How well do first-principles methods describe LiSi (I41/a)?

### Density
| source | value | notes |
|---|---|---|
| PBE | 1.86 g/cm³ | calculated |
| PBEsol | 1.9 g/cm³ | calculated |
| r2SCAN+rVV10 | 1.88 g/cm³ | calculated |
| r2SCAN | 1.87 g/cm³ | calculated |
| measured | 1.852 g/cm³ | - |

### Volume
| source | value | notes |
|---|---|---|
| r2SCAN | 15.56 Å³/atom | calculated |
| PBEsol | 15.32 Å³/atom | calculated |
| PBE | 15.66 Å³/atom | calculated |
| r2SCAN+rVV10 | 15.47 Å³/atom | calculated |
| measured | 15.70 Å³/atom | 293 K, diffraction |

### Formation energy
| source | value | notes |
|---|---|---|
| the RPA on formation and cohesion (on PBEsol's orbitals) | -0.19 eV/atom | calculated |
| PBEsol | -0.221 eV/atom | calculated |
| PBE | -0.204 eV/atom | calculated |
| r2SCAN | -0.208 eV/atom | calculated |
| r2SCAN+rVV10 | -0.209 eV/atom | calculated |
| measured | -37 kJ/mol, or -0.19 eV per atom | formation enthalpy, at 298 K, from hydrogen sorption equilibria |
| measured | -36.61 kJ/mol, or -0.1897 eV/atom | formation enthalpy, powder, 298 K |